{"formula": "hexagonal Th3C2As", "sg": "P6_3/mmc", "xc": "DFT-r2SCAN", "formation energy [eV per atom]": -0.78}
{"formula": "cubic palladium beryllium silicide PdBeSi", "sg": "F-43m", "xc": "r²SCAN, for the best-conducting or the mean polarisation", "Epl of the lowest plasmon mode (best-conducting or average polarization) [eV]": 3.23}
{"formula": "trigonal calcium tantalum oxide CaTa2O6", "sg": "P-31m", "xc": "DFT-r2SCAN", "mean atomic volume [A^3/atom]": 13.3, "expt.": "CaTa2O6 (Pnma): volume 12.41 Å³/atom (diffraction)"}
{"formula": "monoclinic TlCsSb2O4", "sg": "C2", "xc": "an optimally tuned hybrid (PBE-based)", "optimally tuned short-range exact-exchange fraction [%]": 21.4, "quadratic spread of the Wannier function used to tune the functional [Å²]": 1.74}
{"formula": "tetragonal sodium thallium aluminum sulfide Na2TlAlS4", "sg": "I-4", "xc": "DFT-HSE06", "computed min. direct gap [eV]": 3.07, "computed band gap with SOC [eV]": 3.06, "energy relative to competing phases [meV atom⁻¹]": 1}
{"formula": "monoclinic CaGe2O5", "xc": "DFT-r2SCAN", "largest principal effective mass of holes [m_e]": 7.47, "splitting between the top two valence bands at the VBM [eV]": 0.33, "minimum energy separation to the next conduction band for states near the CBM [eV]": 2.46, "smallest separation ΔE_min to the next band for near-edge hole states [eV]": 0.13, "energy separation between the CBM and the opposite-spin conduction band edge [eV]": 0.00, "depth of the highest opposite-spin valence state below the valence band maximum [eV]": 0.00}
{"formula": "(HF)2(ClF3)", "sg": "Cm", "xc": "r²SCAN+D4", "computed electronic band gap [eV]": 3.29}
{"formula": "tetragonal calcium lead fluoride CaPbF4", "sg": "I4_1/amd", "xc": "r²SCAN+rVV10", "frequency of the highest optical mode at q = 0 neglecting LO–TO splitting [cm-1]": 366, "frequency of the most intense Raman mode in the 120–400 cm⁻¹ range [cm-1]": 293, "dS/dΩ of the strongest Raman line within 120–400 cm⁻¹ [10⁻⁹ per cm and steradian]": 8.8, "differential Raman cross-section per unit volume summed over all non-LO lines between 120 and 400 cm⁻¹ [10⁻⁹ per cm and steradian]": 37.9, "integrated intensity of the strongest Raman peak between 120 and 400 cm⁻¹ relative to the whole spectrum [%]": 22}